PBEsol run on ordered Mg0.75Zn0.25O [Pm-3m] finished: Poisson's ratio νH in the Hill approximation = 0.228, longitudinal sound speed in the polycrystalline material = 8.391 km s⁻¹, speed of sound (shear waves, polycrystal) = 4.981 km s⁻¹, θD from elastic constants = 776.5 K
PBEsol run on rock-salt HfC [Fm-3m] finished: Poisson's ratio νH in the Hill approximation = 0.199, longitudinal sound speed in the polycrystalline material = 6.288 km s⁻¹, speed of sound (shear waves, polycrystal) = 3.854 km s⁻¹, θD from elastic constants = 550.1 K; vs expt.: Poisson's ratio 0.18 (cubic), Debye temperature 549 K (calorimetric, per gram-atom of alloy, low-temperature heat capacity)
r²SCAN run on rock-salt NbN finished: Poisson's ratio νH in the Hill approximation = 0.327, longitudinal sound speed in the polycrystalline material = 7.736 km s⁻¹, speed of sound (shear waves, polycrystal) = 3.925 km s⁻¹, θD from elastic constants = 593.9 K; vs expt.: Poisson's ratio 0.26 (sound velocity), Debye temperature 363 K (calorimetric, heat capacity); NbN (hexagonal epsilon-NbN, P63/mmc): longitudinal speed of sound 8.77 km/s (ceramic, 300 K, ultrasonic interferometry), transverse speed of sound 4.91 km/s (ceramic, 300 K, ultrasonic interferometry)
PBEsol run on LiAlF4 [P-43m] finished: Poisson's ratio νH in the Hill approximation = 0.352
PBE run on BaAl2 [Fd-3m] finished: Poisson's ratio νH in the Hill approximation = 0.203, longitudinal sound speed in the polycrystalline material = 4.553 km s⁻¹, speed of sound (shear waves, polycrystal) = 2.780 km s⁻¹, θD from elastic constants = 308.3 K
LDA run on α-Li2O finished: Poisson's ratio νH in the Hill approximation = 0.170, longitudinal sound speed in the polycrystalline material = 9.582 km s⁻¹, speed of sound (shear waves, polycrystal) = 6.041 km s⁻¹, θD from elastic constants = 1008 K
r²SCAN run on rock-salt CdS finished: Poisson's ratio νH in the Hill approximation = 0.304, longitudinal sound speed in the polycrystalline material = 4.739 km s⁻¹, speed of sound (shear waves, polycrystal) = 2.513 km s⁻¹, θD from elastic constants = 306.0 K; vs expt.: CdS (P63mc): Poisson's ratio 0.38, longitudinal speed of sound 4.5 km/s (single crystal, 300 K, piezoelectrically active mode), transverse speed of sound 1.8 km/s (300 K); CdS (wurtzite, P63mc): Debye temperature 220 K
LDA run on ordered Si0.875Ge0.125 [P-43m] finished: Poisson's ratio νH in the Hill approximation = 0.230, theoretical Vickers hardness (Hv, empirical model) = 9.337 GPa, longitudinal sound speed in the polycrystalline material = 7.954 km s⁻¹, speed of sound (shear waves, polycrystal) = 4.708 km s⁻¹, θD from elastic constants = 571.7 K
LDA run on BaTaO3 [Pm-3m] finished: Poisson's ratio νH in the Hill approximation = 0.285, longitudinal sound speed in the polycrystalline material = 6.209 km s⁻¹, speed of sound (shear waves, polycrystal) = 3.406 km s⁻¹, θD from elastic constants = 476.6 K
PBEsol run on cubic CsCaBr3 finished: Poisson's ratio νH in the Hill approximation = 0.274, longitudinal sound speed in the polycrystalline material = 3.164 km s⁻¹, speed of sound (shear waves, polycrystal) = 1.765 km s⁻¹, θD from elastic constants = 177.2 K
r2SCAN+SOC run on vacancy-ordered double perovskite Cs2SnBr6 finished: Poisson's ratio νH in the Hill approximation = 0.263, longitudinal sound speed in the polycrystalline material = 2.133 km s⁻¹, speed of sound (shear waves, polycrystal) = 1.210 km s⁻¹, θD from elastic constants = 120.4 K
PBEsol run on Cu2O [Pn-3m] finished: Poisson's ratio νH in the Hill approximation = 0.491, longitudinal sound speed in the polycrystalline material = 4.714 km s⁻¹, speed of sound (shear waves, polycrystal) = 0.633 km s⁻¹, θD from elastic constants = 92.57 K; vs expt.: Poisson's ratio 0.455 (Cu2O type, Hill average from single-crystal elastic constants, ultrasonic pulse), longitudinal speed of sound 4.5 km/s (single crystal), Debye temperature 188 K (cuprite, 298 K)